DFT results

DFT-HSE06 gives wurtzite CdS (space group P6₃mc) a theoretical Eg^dir of 1.983 eV. As measured, it has a band gap of 2.4 eV (295 K).

DD-r2SCANH gives cinnabar (HgS) ((101̄0) in-plane biaxial strain of -4.5%, no out-of-plane cell relaxation) a theoretical Eg^dir of 1.897 eV. When unstrained HgS (α (cinnabar, hexagonal), P3121) is measured, the band gap is 2.0 eV.

DFT-r2SCAN predicts that LuInSe2 (space group R3m) has a theoretical Eg^dir of 2.096 eV.

M05-2X gives KAg₂PO₃S (space group Cm) (cell parameters taken from KNa₂PO₃S) a theoretical Eg^dir of 6.482 eV.

SOGGA11-X predicts that Al2Se5 (space group I4/m) (+1% uniaxial strain along [100]) has a theoretical Eg^dir of 4.069 eV.

DFT-HSE06 predicts that Ba2NF (space group R-3m) (at 4 GPa) has a theoretical Eg^dir of 1.747 eV.

DFT-HSE06 predicts that AgAl₂Se₃I (space group Cm) has a theoretical Eg^dir of 2.494 eV and a harmonic average of the effective mass of holes over crystal directions of 0.999 m0.

OFR2 gives beta-cristobalite SiO2 (space group I-42d) (+3% biaxial strain in the (100) plane) a theoretical Eg^dir of 5.615 eV. Experiment gives unstrained SiO2 (P42/mnm) an optical gap of 8.75 eV (single crystal, 290 K, optical absorption threshold).

DFT-HSE06 predicts that ordered Ga₀.₅Al₀.₅N (space group R3̄m) ([0001]–[11̄00] shear strain: +4.5%) has a theoretical Eg^dir of 3.876 eV.

DD-RSH-CAM predicts that HgPb₂Br₄ (space group C2/m) has a theoretical Eg^dir of 2.590 eV.

MS2 predicts that Cs₂KAlH₆ (space group Fm3̄m) has a theoretical Eg^dir of 3.938 eV.

RS-DDH predicts that MgCd₃Se₂Te₂ (space group Amm2) has a theoretical Eg^dir of 1.803 eV.

DFT-HSE06 predicts that InAl2B2As5 (space group R3m) (+2.25% shear strain between [11-20] and [0001]) has a theoretical Eg^dir of 0.153 eV.

r2SCAN+rVV10 predicts that AgHgAlTe₃ (space group Cm) has a theoretical Eg^dir of 0.521 eV.

rMGGAC gives wurtzite MgTe (under biaxial strain of -1.5% in the (0001) plane) a theoretical Eg^dir of 4.115 eV. Experimentally, unstrained MgTe (β, wurtzite, P63mc) has a band gap of 3.49 eV (direct).

optB88-vdW predicts that Hf₃SiO₈ (space group Immm) has a theoretical Eg^dir of 2.782 eV.

DFT-HSE06 predicts that ZnTe (space group P42/mnm) has a theoretical Eg^dir of 2.242 eV. As measured, ZnTe (F-43m) has a band gap of 2.39 eV (2 K).

DD-r2SCANH+SOC gives Rb2LiAlF6 (space group P-3m1) a theoretical Eg^dir of 13.25 eV.

DFT-r2SCAN gives LuSi₂NbO₈ (space group I4̄m2) a theoretical Eg^dir of 3.261 eV.

GW (G₀W₀@r2SCAN) gives ScSeF (space group C2/m) a theoretical Eg^dir of 3.266 eV.

DFT-HSE06 gives Sr₂ThCu₂S₅ (space group C2/m) a theoretical Eg^dir of 2.035 eV.

GW (G₀W₀@HSE06) predicts that SrCaNI (space group P63mc) has a theoretical Eg^dir of 3.603 eV.

DFT-HSE06 gives zinc-blende ZnS (space group F4̄3m) (+1% uniaxial deformation along [001]) a theoretical Eg^dir of 3.356 eV. As measured, unstrained ZnS (sphalerite, F-43m) has a band gap of 3.7 eV (0 K).

TASK gives CsAu (space group Fm-3m) a theoretical Eg^dir of 4.216 eV.